First-principles data

We ran r²SCAN on Sc5Ir3 (10-12) in P6_3/mcm and found that its surface formation energy is 1.25 J m-2.
We ran optB86b-vdW on Sn2As2Te5 in P-3m1 and found that its formation energy is -0.12 eV per atom.
When Sr12ZnCo5Si12O42 in P1 is calculated with r²SCAN+U, the formation energy is -3.04 eV per atom.
When TlInTe2 (I4/mcm) is measured, the bulk modulus is 19.4 GPa (tetragonal TlSe-type (B37), powder, high-pressure synchrotron XRD). When tetragonal TlInTe2 in I4/mcm is calculated with r²SCAN+rVV10, the B0 is 27 GPa.
We ran r²SCAN+rVV10 on the (110) surface of NaAlTe2 in I4/mcm (remark: about 1.7 eV more on a face of like energy) and found that its CBM depth below vacuum (semi-local functional) is 2.35 eV and its depth of the valence band maximum below the vacuum level in semilocal DFT is 4.09 eV.
We ran RPBE on InGe6Te8 in R-3 (compare: mixture) and found that its RPBE equilibrium volume is 47.45 A^3/atom and its RPBE formation energy is -0.074 eV per atom.
When FeSbSe in P21/c is calculated with r²SCAN, the high-frequency dielectric constant ε∞ (r2SCAN) is 23.35.
When TiIrZn in P63/mmc is calculated with r²SCAN (remark: the magnetic order is undecided), the magnetization M is 0.11 Bohr magnetons per atom.
We ran r²SCAN with spin-orbit coupling on CdInAsS in R3m and found that its proportion of Rashba-type spin texture at the CB edge calculated with r²SCAN is 100 %, its single-axis share of the spin texture at the conduction band minimum in r²SCAN is 50 %, its overall single-axis fraction of the CBM spin texture (r2SCAN) is 50 % and its valley splitting at the valence band maximum (r2SCAN) is 0.000 meV.
When LaCd3As3 in Cmcm is calculated with an optimally tuned hybrid (PBE-based, with a spin-orbit correction), the offset of the lowest direct gap above the band gap, calculated with the optimally tuned hybrid is 0.00 eV.
When VFe (210) in Pm-3m is calculated with r²SCAN, the work function Φ is 4.03 eV.
We ran r²SCAN on Ca3HgN in Pm-3m and found that its formation energy is -0.79 eV per atom.
When lithium magnesium germanate in Pmn2_1 is calculated with HSE, the formation energy is -2.25 eV per atom.
When InGeS3 in P-31m is calculated with HSE06+D3, the magnetization M is 0.00 Bohr magnetons per atom.
We ran r²SCAN on cadmium polonide in F-43m and found that its magnetization M is 0.00 Bohr magnetons per atom.
In the lab, Ge (Fd-3m) shows a surface energy of 1.06 J/m² ({111} implied). When α-germanium (face: (3 1 1)) is calculated with r²SCAN+rVV10, the weighted surface energy of the Wulff shape is 1.28 J m-2, the Wulff shape flatness is 1, the elongation of the Wulff shape is 1, the sphericity of the Wulff shape is 0.98, the formation energy of a 5 nm nanoparticle is 0.220 eV per atom and the {311} Wulff area fraction is 0.0 %.